First-principles data

compound, symmetry, system, theory, calculated smallest direct gap [eV], measured
ordered Ge0.375Si0.625, Cm, at 6 gigapascals, HSE06@PBE, 1.078, -
Sr2ZrTiO6, P4/mmm, -, LDA, 2.037, -
lithium hexafluorotitanate, P4_2/mnm, -1% uniaxial strain parallel to [100], B3LYP, 6.817, -
ordered GeS0.5Se1.5, C2, biaxially strained by +1% in the (100) plane, HSE06@PBE, 2.717, -
Rb2MgF4, I4/mmm, same cell size and shape as K2MgF4, HSE06@PBE, 9.475, -
ZrSnS2Se2, -, "2D sheet, -1.5% in-plane biaxial strain", HSE06, 1.179, -
ZnSnSeTe, P-6m2, -, PBEsol+D3, 0.431, -
SnHfSi2O8, C2, on the lattice of SnGeSi2O8, PBE, 3.398, -
Ba2ZrTiO6, P4/mmm, +3% shear strain between [001] and [110], PBE, 2.232, -
HfZrSSe3, P3m1, -, HSE06, 1.702, -
ordered Ga0.5Al0.5Sb, P-4m2, -, LDA, 0.570, -
ordered W0.75Mo0.25O3, Pmm2, biaxially strained by +2.25% in the (001) plane, HSE06@PBE, 1.913, -
ordered Ge0.5Si0.5O2, Pmn2_1, -, PBEsol+D3(BJ), 3.050, -
ordered W0.5Mo0.5S2, P-3m1, biaxially strained by +1% in the (0001) plane, PBE+D3(BJ), 1.413, "unstrained W0.5Mo0.5S2 (alloy, 2H, P63/mmc): smallest direct gap 1.94 eV (80 K, reflectance spectroscopy)"
lead monoxide, -, "2D sheet, uniaxially strained in-plane by -3%, normal to a shortest lattice vector", rSCAN, 2.903, -
KNbO3, Pm-3m, +2% biaxial strain in the (001) plane, HSE06@PBE, 3.957, -